AM05, under hydrostatic pressure predicts that ilmenite iron titanium trioxide in R-3, rhombohedral has a K0 of 197 GPa. As measured, it has a bulk modulus of 181 GPa (powder, synchrotron X-ray diffraction in a multi-anvil press).
rVV10 predicts that B2 IrAl has an E_form of -0.9 eV/atom. Experiment gives it a formation enthalpy of -185 kJ/mol (give or take 0.018, by direct synthesis calorimetry).